Compound & Symmetry & System & Theory & Result & lab value \\
\hline
Mo$_3$AlC$_2$ MAX phase & - & - & PET-OMat-S (machine-learned potential) & C44 121.0 GPa; Hill-averaged Poisson ratio 0.288; polycrystalline longitudinal sound velocity 6.795 km/s; transverse wave speed c$_T$ in a polycrystalline solid 3.711 km/s; Debye temperature derived from elastic moduli 532.1 K & - \\
face-centered cubic Mo & - & - & PBEsol & volume per atom 15.5 A^3/atom & Mo (Im-3m): volume 15.57 Å³/atom (diffraction) \\
α-NaOH & Cmcm & at 6 GPa & GW (G0W0 from PBE) & calculated smallest valence-to-conduction band gap at the same k-point 6.755 eV & - \\
HfZrTi$_2$Si$_4$ & Pm & (001) plane strained biaxially by +2.4% & PBEsol & lattice parameter a 5.242 Å; unit cell dimension b 3.778 Å; c-axis length 6.577 Å; crystal density 6.093 g/cm3; mean distance to the closest neighbouring atom 2.560 Å; shortest Hf nearest-neighbour distance 2.677 Å & - \\